Simulation summary

CdZn3O4 (P3m1)
functional: PBEsol
remark: doubtful: the gap is so narrow that the bands may be crossed or inverted
calculated band gap: 0.13 eV
expt.: CdZn3O4 (alloy, P63mc): band gap = 2.46 eV (film, near-band-edge luminescence)

wolframite indium orthotantalate, (010) slab, 11.6-Å-thick slab
functional: r2SCAN+rVV10
ionization energy: 7.33 eV

Zn2SSe (P-4m2)
functional: PBE
lattice constant a: 3.954 Å
lattice constant c: 5.588 Å

ordered Ge0.25Si0.75 (P21/m), neutral missing germanium atom (V_Ge) (next to 3 Ge and 1 Si), 32-atom supercell, Ge-rich conditions
functional: LDA
remark: doubtful: it includes the strain energy of another functional's geometry
defect formation energy: 2.80 eV

ordered WS0.75Te1.25 (Cm)
functional: rev-vdW-DF2
lattice constant a: 27.76 Å
lattice constant b: 3.393 Å
lattice constant c: 5.866 Å
β of the conventional cell: 102.1 °

HgNi2Si (P4/mmm)
functional: SevenNet-l3i5 (machine-learned potential)
energy of formation: -0.21 eV/atom

rocksalt indium monophosphide (Fm-3m), silicon replacing phosphorus (Si_P), 1 in every 16 substituted
functional: SevenNet-0 (machine-learned potential)
substitution energy: 0.92 eV

GeSi8C3 (P3m1), neutral missing carbon atom (V_C) (site 2 of 3), 36-atom host supercell, chemical potentials taken from the elemental phases
functional: PET-OMat-S (machine-learned potential)
defect formation energy: -2.63 eV